| Compound | Space group | System | Functional | Volume [Å³ per atom] | measured |
|---|---|---|---|---|---|
| Ti3Mo3Al2C4 | P3m1, no. 156 | (10-10)-plane biaxial strain: -1% | PET-OMat-S (machine-learned potential) | 12.4 | - |
| Hf3Nb2Cr3N8 | Pm, no. 6 | - | DFT-PBEsol | 10.1 | - |
| cassiterite (SnO2) | - | under an applied pressure of 12 GPa | rigid-ion Morse (force field) | 11.4 | SnO2 (P42/mnm) at ambient pressure: volume 11.91 Å³/atom (diffraction) |
| Ni4AgCuSn2 | R-3m, no. 166 | uniaxially strained by +1.6% along [1-100] | PET-OMat-S (machine-learned potential) | 14.0 | - |
| GaAl2 | I4/mmm, no. 139 | under an applied pressure of 5 GPa | DFT-PBEsol | 15.5 | - |
| RuRhCo2 | Cmmm, no. 65 | (001)-plane biaxial strain: +1.6% | PET-OMat-S (machine-learned potential) | 12.6 | - |
| Cs2PtC2 | P-3m1, no. 164 | uniaxially strained by +3% along [0001] | SCAN | 29.4 | unstrained Cs2PtC2 (P-3m1): volume 28.71 Å³/atom (diffraction) |
| Mg4Cd3O7 | R-3m, no. 166 | - | DFT-PBE | 11.3 | - |
| wurtzite AlSb | P63mc | -3% biaxial strain in the (0001) plane | DFT-PBE | 28.7 | unstrained AlSb (F-43m): volume 28.86 Å³/atom (diffraction) |
| GeSi3 | Pm, no. 6 | (001)-plane biaxial strain: -3% | Tersoff (force field) | 19.7 | - |
| WTiMo2S8 | Pmm2, no. 25 | - | rev-vdW-DF2 | 18.0 | - |
| Ba2CrGaO5 | Imma, no. 74 | - | PBE+U | 14.9 | - |
| Al5P2As2Sb | Imm2, no. 44 | - | GFN1-xTB (tight binding) | 22.2 | - |
| rhombohedral BaTiO3 | - | - | CHGNet 0.3.0 (machine-learned potential) | 13.6 | volume 12.84 Å³/atom (diffraction) |
| Ir4CoCu4Al7 | Cmm2, no. 35 | (100)-plane biaxial strain: -0.75% | MACE-MPA-0 (machine-learned potential) | 13.3 | - |
| rock-salt LaP | Fm-3m | - | PET-MAD-S 1.6 (machine-learned potential) | 27.4 | volume 27.34 Å³/atom (diffraction) |
| Mn3Co | P4/mmm, no. 123 | - | PET-OMat-S (machine-learned potential) | 11.9 | - |
| Pb2TeS | R-3m, no. 166 | (0001)-plane biaxial strain: -1.5% | DFT-PBE | 30.5 | - |
| MoPdGe | P4/nmm | - | DFT-PBEsol | 15.6 | - |
| LuAlO3 | P63/mmc, no. 194 | (10-10)-plane biaxial strain: -1% | DFT-PBEsol | 11.2 | - |
| CdZn3S2Te2 | Amm2, no. 38 | Imm2 configuration | DFT-PBEsol | 24.7 | - |
| Ru4Cu3Al3 | C2/m | +3% biaxial strain in the (001) plane | PET-OMAD-S (machine-learned potential) | 13.0 | - |
| Sn3SiO8 | R-3 | +1% biaxial strain in the (0001) plane | optB88-vdW | 10.8 | - |
| alpha-Sr3P2O8 | R-3m | -0.8% biaxial strain in the (0001) plane | DFT-PBE | 12.9 | unstrained Sr3P2O8 (R-3m): volume 12.76 Å³/atom (300 K, diffraction) |
| K2Sb2Al2O7 | P-3m1, no. 164 | - | r2SCAN+D3(BJ)-ATM | 16.9 | volume 17.00 Å³/atom (293 K, diffraction) |
| 2H-CuAlO2 | P63/mmc | +2% biaxial strain in the (0001) plane | CHGNet 0.3.0 (machine-learned potential) | 10.5 | unstrained CuAlO2 (P63/mmc): volume 9.99 Å³/atom (diffraction) |
| LuRhCo | Imma, no. 74 | (001)-plane biaxial strain: -1.5% | DFT-PBEsol | 15.1 | - |
| GeSiC2 | P63mc, no. 186 | - | DFT-PBEsol | 11.2 | - |
| LaAgZn | P-6m2, no. 187 | uniaxially strained by -1% along [11-20] | PET-MAD-S 1.6 (machine-learned potential) | 23.6 | - |
| Na2GeO3 | Cmc21 | at 5 GPa | DFT-PBEsol | 13.0 | Na2GeO3 (Cmc21) at ambient pressure: volume 13.78 Å³/atom (diffraction) |
| In2Ga2P3Sb | Cmm2, no. 35 | Imm2 configuration | DFT-PBEsol | 24.7 | - |
| K2Cu2Cl3Br3 | Cm, no. 8 | - | PET-OMat-S (machine-learned potential) | 27.9 | - |